DFT results

B1 ZrN
functional: r²SCAN+rVV10
volume per atom: 12 Å3/atom
measured: volume 11.99 Å³/atom (diffraction)

Cs4Ge(P2Se6)2 [Pca21]
functional: BEEF-vdW
volume per atom: 36 Å3/atom
measured: volume 32.01 Å³/atom (293 K, diffraction)